Calculated properties

compound & space group & case & experimental value & functional & theoretical Eg [eV] \\
\hline
SnSe & P63/mmc & - & SnSe (orthorhombic distorted rocksalt): band gap = 0.9 eV & HSEsol & 0.00 \\
BaCu2Se2 & Pnma & -1.2% biaxial strain in the (001) plane & BaCu2Se2 (Pnma): optical gap = 1.8 eV (roughly, at room temperature, by optical transmission and diffuse reflectance, on a polycrystal) & evGW0@r²SCAN & 1.22 \\